DFT results

compound & symmetry & system & method & result & experiment \\
\hline
ZrSiSe & P4/nmm & - & r2SCAN, for its lowest face & surface energy 0.15 J/m^2; work function Φ 4.85 eV & - \\
LaThN2 & I41/amd & (001) surface & DFT (r2SCAN) & electron work function 2.08 eV & - \\
Cs$_{2}$CdS$_{2}$ & Ibam & - & hybrid DFT (HSE06) & calculated energy band gap 3.40 eV & - \\
Na4BaO3 & C2/m & element: Na, temperature: 600, vacancies: 2 & PET-MAD, by classical dynamics & log10 Na self-diffusivity (or upper limit) in MD simulations with a universal machine-learned force field at T = 600 K and 2% Na-site vacancy concentration -6.61 cm²/s; log10 partial ionic conductivity of sodium at 600 K with 2% of Na sites unoccupied (MD with a universal ML force field, value or upper bound) -1.15 S/cm; Na diffusion activation energy E$_{a}$ (2% of Na sites vacant, MD with a universal MLIP) 0.52 eV & - \\
GaP with one Cd atom knocked off its site & - & - & PBEsol Born-Oppenheimer dynamics with relativistic knock-on kinematics & electron threshold energy for knock-on displacement 284 keV & - \\
full-Heusler Ru$_{2}$TiSi & - & - & r2SCAN+rVV10 & volume per atom 13.2 Å³ per atom & - \\
HfV2Ga4 & I4/mmm & - & DFT (r2SCAN) & volume per atom 15.1 Å³ per atom & - \\
Ti$_{8}$N$_{5}$ & P-4m2 & - & DFT (r2SCAN) & crystallographic density D$_{x}$ 5.02 g/cm3; energy relative to the most stable decomposition products 44 meV/atom; cohesive energy per atom 6.31 eV per atom; electronic DOS g(E$_{F}$) 0.49 per eV per atom & - \\
Pt5PbP & P4/mmm & (112) surface & DFT (r2SCAN) & electron work function 4.85 eV & - \\
950 °C-grown WSe$_{2}$ + 30% WS$_{2}$ alloy (anion share 0.7, Nb dopant at 10^19.2 atoms/cm³) & - & - & our DFT code (r2SCAN) & log₁₀(p/cm⁻³) 18.76; supersaturation of the dopant -0.925 eV & - \\
Cu$_{2}$SiO$_{3}$ & Cmc2$_{1}$ & - & DFT (r2SCAN) & total magnetic moment per atom 0.00 μB/atom & - \\
Cd$_{2}$SnF$_{6}$ & P-31m & - & r2SCAN+rVV10, averaged at 300 K & avg. m$_{h}$* 1.27 m_e & - \\
α-GeTe & R3m & - & hybrid DFT (HSE06) & calculated smallest valence-to-conduction band separation at the same k-point 0.95 eV & - \\
ThRh3B & Pm-3m & - & r2SCAN+rVV10 & ΔE$_{f}$ -0.92 eV per atom & - \\
NaScS$_{2}$ & R-3m & (10-14) facet & DFT (r2SCAN) & surface energy σ 0.48 J/m^2 & - \\
K$_{2}$PtF$_{6}$ & Pnma & - & r2SCAN+rVV10 & ΔE$_{f}$ -2.38 eV per atom & K2PtF6 (P-3m1): formation enthalpy = -2055 kJ/mol, or -2.367 eV per atom (at 298 K, by solution calorimetry) \\
H|Si5|H at +1.5% strain with 8×10¹² holes per cm² & - & - & DFT (r2SCAN) & energy-gap Stark shift -60 meV & - \\
LaInSi & Imma & (001) facet & DFT (r2SCAN) & surface energy σ 0.92 J/m^2 & - \\
LiCe$_{3}$N$_{3}$Te$_{2}$ & R3m & - & r2SCAN+rVV10 & total magnetic moment per atom 0.00 μB/atom & - \\
LiSr$_{2}$Pt & Fm-3m & (111) facet & DFT (r2SCAN) & surface energy σ 0.08 J/m^2 & - \\
Cu$_{2}$O doped to 10^17 cm⁻³ with calcium and grown at 630 °C with the anion chemical potential a fraction 0 of the way from the anion-poor to the anion-rich limit & - & - & VASP (PBEsol) & acceptor level E$_{A}$ 0.145 eV; base-10 logarithm of the compensating charge per cubic centimeter 13.7 & - \\
Li$_{3}$O(OH) & Ima2 & - & rev-vdW-DF2 & calculated smallest valence-to-conduction band separation at the same k-point 4.00 eV & - \\
gate stack of 6 nm HfO$_{2}$ on 1.25 nm SiO$_{2}$ with isolated Zr dopants in the HfO$_{2}$ & - & - & hybrid DFT (HSE06) & binding energy (BE) 0.000 eV & - \\
delafossite CuAlO2 & R-3m & - & r2SCAN+rVV10 & crystallographic density D$_{x}$ 5.18 g/cm3; energy relative to the most stable decomposition products -24 meV/atom; cohesive energy per atom 5.72 eV per atom & density = 5.104 g/cm³ (rhombohedral, X-ray) \\